- trigonal ordered Al$_{0.5}$Ga$_{0.5}$P$_{0.75}$As$_{0.25}$ (No. 156): PBEsol cell volume per atom 21 A^3/atom
- hexagonal CsYS$_{2}$ (No. 194): DD-RSH-CAM computed band gap 3.8 eV
- rhombohedral ordered Cd$_{0.5}$Zn$_{0.5}$S (No. 160), -2.4% strain along the [0001] axis, no transverse cell relaxation: HSE06 computed band gap 2.6 eV
- tetragonal SnPtO$_{4}$ (No. 109): r2SCAN (remark: without LO-TO splitting) ω$_{max}$(Γ) 788 cm⁻¹
- orthorhombic CoPd$_{5}$GeSi$_{2}$ (No. 38): HSE06 cell volume per atom 14 A^3/atom
- monoclinic SrGe$_{2}$Br$_{6}$ (No. 12): SCAN directionally averaged hole effective mass (harmonic mean) 1.177 m_e
- rhombohedral NaBa$_{2}$TlI$_{6}$ (No. 146): HSE06 computed band gap 4.5 eV
- tetragonal K$_{2}$ScCl$_{5}$ (No. 123): PET-OMat-S (machine-learned potential) cell volume per atom 33 A^3/atom
- tetragonal Cs$_{2}$CaCdSb$_{2}$ (No. 115): mBJ computed minimum direct band gap 1.468 eV
- rhombohedral ordered In$_{0.5}$Ga$_{0.5}$Sb (No. 160): TM (remark: doubtful: the cell isn't fully relaxed) cell volume per atom 31 A^3/atom
- YVO4 (I41/amd): r2SCAN cell volume per atom 13 A^3/atom; vs measured: volume 13.28 Å³/atom (diffraction)
- monoclinic Ge$_{6}$SiC (No. 6): PBEsol unit-cell edge length a 6.551 Å, cell parameter along the b axis 3.809 Å, cell length c 6.606 Å, mass density 5.085 g/cc, mean NN distance 2.204 Å, conventional unit cell angle β 109.5 deg
- cubic Zn$_{2}$SiS$_{4}$ (No. 227): AM05 (remark: doubtful: it includes the strain energy of another functional's geometry) ΔH$_{f}$ -0.5 eV/atom
- rhombohedral WV$_{2}$C$_{2}$ (No. 166): PBEsol ΔH$_{f}$ -0.3 eV/atom
- Rb2NaInI4 (P2/m), +1.5% biaxial strain in the (100) plane: r2SCAN (remark: without LO-TO splitting) ω$_{max}$(Γ) 109 cm⁻¹
- monoclinic ordered Cd$_{0.5}$Mg$_{0.5}$Se$_{0.25}$S$_{0.75}$ (No. 5): PET-MAD-S 1.6 (machine-learned potential) Hill shear modulus 17.82 GPa, E$_{Hill}$ 48.36 GPa, Hill-averaged Poisson ratio 0.357, aggregate compressional wave velocity V$_{P}$ 4.620 km s⁻¹, v$_{t}$ (polycrystal) 2.177 km s⁻¹, Θ$_{D}$ (elastic) 250.2 K
- tetragonal LaCu$_{2}$HgSi (No. 107), with the lattice vectors of LaZn$_{2}$HgSi: PET-OMat-S (machine-learned potential) wavenumber of the lowest-lying optical phonon at the Brillouin zone centre (negative if imaginary) 45.97 cm⁻¹
- tetragonal ordered Rb$_{0.5}$K$_{0.5}$CaSb (No. 99): PBEsol static dielectric constant κ 13
- monoclinic La$_{3}$SbBiAs (No. 15), 2 GPa: PET-MAD-S 1.6 (machine-learned potential) (remark: without LO-TO splitting) ω$_{max}$(Γ) 147 cm⁻¹
- tetragonal CdY$_{2}$Ag (No. 123), (001) plane strained biaxially by +2.4%, remaining dimensions unchanged: HISS computed band gap 0.0 eV
- triclinic CdTlF$_{6}$ (No. 2): r²SCAN+D3(BJ) wavenumber of the lowest-lying optical phonon at the Brillouin zone centre (negative if imaginary) 98.75 cm⁻¹
- Al6P2As3Sb (Pmm2): PBEsol directionally averaged hole effective mass (harmonic mean) 0.296 m_e, Hill shear modulus 39.30 GPa, E$_{Hill}$ 99.91 GPa, Hill-averaged Poisson ratio 0.271, Vickers hardness predicted by an empirical model 5.935 GPa
- monoclinic CaTlInCl$_{4}$ (No. 8): PET-OMAD-S (machine-learned potential) Hill shear modulus 7.48 GPa, E$_{Hill}$ 18.55 GPa, highest zone-center phonon frequency of the computed cell 237.5 cm⁻¹, Hill-averaged Poisson ratio 0.240, aggregate compressional wave velocity V$_{P}$ 2.316 km s⁻¹, v$_{t}$ (polycrystal) 1.354 km s⁻¹
- monoclinic Pb$_{2}$HgSnSe$_{4}$ (No. 10): PBEsol wavenumber of the lowest-lying optical phonon at the Brillouin zone centre (negative if imaginary) 28.39 cm⁻¹
- triclinic Bi$_{2}$In$_{2}$S$_{5}$O (No. 1), -1.5% (010) biaxial strain: r2SCAN longest O–neighbour distance in the first coordination sphere 2.307 Å, lattice strain Δd/d$_{0}$ of the (010) planes 1.906 %
- TaPd2Al (P4/mmm): PET-OMAD-S (machine-learned potential) cell volume per atom 15 A^3/atom
- trigonal CdBe$_{7}$S$_{5}$Se$_{3}$ (No. 156), +0.5% (0001) biaxial strain: r2SCAN computed band gap 2.4 eV
- tetragonal HfTiZnIn (No. 99): PBEsol elastic tensor component C$_{13}$ 92.08 GPa, elastic tensor component C$_{33}$ 154.4 GPa, elastic tensor component C$_{44}$ 82.47 GPa, Hill-averaged Poisson ratio 0.300, aggregate compressional wave velocity V$_{P}$ 4.397 km s⁻¹, v$_{t}$ (polycrystal) 2.350 km s⁻¹
- tetragonal CoNiZn$_{2}$ (No. 123): HSE06 (remark: without LO-TO splitting) ω$_{max}$(Γ) 281 cm⁻¹
- triclinic TiNbSi$_{4}$ (No. 2): vdW-DF (remark: doubtful: it includes the strain energy of another functional's geometry) ΔH$_{f}$ -0.3 eV/atom
- MnFe3Ni2Ge2 (Fmmm): r2SCAN mass density 8.373 g/cc, mean NN distance 2.512 Å, unit-cell edge length a 6.994 Å, cell parameter along the b axis 7.213 Å, cell length c 7.628 Å, average distance between Mn and its 12 nearest neighbours 2.575 Å
- rhombohedral In$_{5}$Al$_{2}$Sb$_{3}$As$_{4}$ (No. 160): PBEsol cell volume per atom 29 A^3/atom